{"compound": "gamma-TeO2", "space_group": "P212121", "system": "As substituting for O (next to 1 Te), 1 in 16", "method": "hybrid DFT (HSE06)", "theoretical largest gap near EF [eV]": 1.491, "theoretical ε(lowest unoccupied) − ε(highest occupied) [eV]": 1.491, "net spin magnetization integrated over the cell [Bohr magnetons]": 1, "largest local spin magnetic moment μ_spin [Bohr magnetons]": 0.516, "expt.": "undoped TeO2 (α, P41212): optical gap = 3.75 eV"}
{"compound": "Tl2TiFCl4", "space_group": "P4/mmm", "system": "S substituting for Cl, 1 in 16", "method": "PBE0-1/3", "theoretical largest gap near EF [eV]": 3.762, "theoretical ε(lowest unoccupied) − ε(highest occupied) [eV]": 3.762, "net spin magnetization integrated over the cell [Bohr magnetons]": 3, "largest local spin magnetic moment μ_spin [Bohr magnetons]": 0.766}
{"compound": "Al4PAsSb2", "space_group": "I-4, No. 82", "system": "neutral antimony-site vacancy (site 2 of 2), 40-atom supercell", "method": "r2SCAN+D3(BJ)", "theoretical largest gap near EF [eV]": 0.842, "theoretical ε(lowest unoccupied) − ε(highest occupied) [eV]": 0.000}
{"compound": "LaSF", "space_group": "P4/nmm, No. 129", "system": "bromine substitutional on fluorine, doped with 6.25% bromine", "method": "DD-r2SCANH", "theoretical largest gap near EF [eV]": 2.902, "theoretical ε(lowest unoccupied) − ε(highest occupied) [eV]": 2.902, "expt.": "undoped LaSF (P4/nmm): band gap = 2.8 eV (optical absorption edge)"}
{"compound": "GdNbO4", "space_group": "C2/c", "system": "Pt substituting for Nb, 1 in 4", "method": "hybrid DFT (HSE06)", "theoretical largest gap near EF [eV]": 1.886, "theoretical ε(lowest unoccupied) − ε(highest occupied) [eV]": 1.468, "net spin magnetization integrated over the cell [Bohr magnetons]": 29, "largest local spin magnetic moment μ_spin [Bohr magnetons]": 6.942, "expt.": "GdNbO4 (C2/c): optical gap = 4.93 eV (from a fit that allows for excitons, at an unstated temperature, by diffuse reflectance, on a powder)"}
{"compound": "hexagonal La2O3", "space_group": "P-3m1", "system": "Se substituting for O (6-fold site), 1 in 18", "method": "DFT (r2SCAN)", "theoretical largest gap near EF [eV]": 3.829, "theoretical ε(lowest unoccupied) − ε(highest occupied) [eV]": 3.829, "expt.": "undoped La2O3 (P-3m1): band gap = 5.4 eV"}
{"compound": "HfGeO4", "space_group": "I41/a", "system": "Ba substituting for Hf, 1 in 4", "method": "DFT (LDA)", "theoretical largest gap near EF [eV]": 3.480, "theoretical ε(lowest unoccupied) − ε(highest occupied) [eV]": 0.000}
{"compound": "ZnHg2S3", "space_group": "C2, No. 5", "system": "copper substitutional on mercury, substituted fraction x = 1/8", "method": "MS-B86bl", "theoretical largest gap near EF [eV]": 1.208, "theoretical ε(lowest unoccupied) − ε(highest occupied) [eV]": 0.334}
{"compound": "Cu2CoCrO4", "space_group": "C2/m", "system": "N substituting for O (next to 3 Co and 1 Cu), 1 in 16", "method": "DFT-PBEsol", "remark": "doubtful", "theoretical largest gap near EF [eV]": 0.614}
{"compound": "Ba2OsHO6", "space_group": "Cm", "method": "r2SCAN+D3(BJ)", "remark": "not the ground state", "theoretical largest gap near EF [eV]": 1.016, "theoretical ε(lowest unoccupied) − ε(highest occupied) [eV]": 0.179}
{"compound": "TiSn3S8", "space_group": "R-3m", "system": "neutral S vacancy (next to 2 Sn and 1 Ti), 24-atom cell", "method": "HSEsol", "theoretical largest gap near EF [eV]": 0.611, "theoretical ε(lowest unoccupied) − ε(highest occupied) [eV]": 0.611}
{"compound": "UN2", "space_group": "Fm-3m", "system": "C substituting for N, 1 in 32", "method": "DFT-PBEsol", "theoretical largest gap near EF [eV]": 0.591, "theoretical ε(lowest unoccupied) − ε(highest occupied) [eV]": 0.000}
{"compound": "TiGeO4", "space_group": "P21212", "system": "Ga substituting for Ge, 1 in 8", "method": "mBEEF", "theoretical largest gap near EF [eV]": 2.694, "theoretical ε(lowest unoccupied) − ε(highest occupied) [eV]": 0.000}
{"compound": "GaInLi2Se4", "space_group": "I-4, No. 82", "method": "PBE0", "theoretical largest gap near EF [eV]": 3.608, "theoretical ε(lowest unoccupied) − ε(highest occupied) [eV]": 3.608}
{"compound": "TiSiO4", "space_group": "F-43m, No. 216", "system": "neutral hydrogen in an interstitial position, 24-atom supercell", "method": "BEEF-vdW", "theoretical largest gap near EF [eV]": 3.932, "theoretical ε(lowest unoccupied) − ε(highest occupied) [eV]": 3.932}
{"compound": "rhombohedral Sb2Te3", "space_group": "R-3m", "method": "r2SCANh", "theoretical largest gap near EF [eV]": 0.554, "theoretical ε(lowest unoccupied) − ε(highest occupied) [eV]": 0.554, "expt.": "band gap = 0.26 eV (rhombohedral tetradymite-type, 4.2 K, tunnelling spectroscopy)"}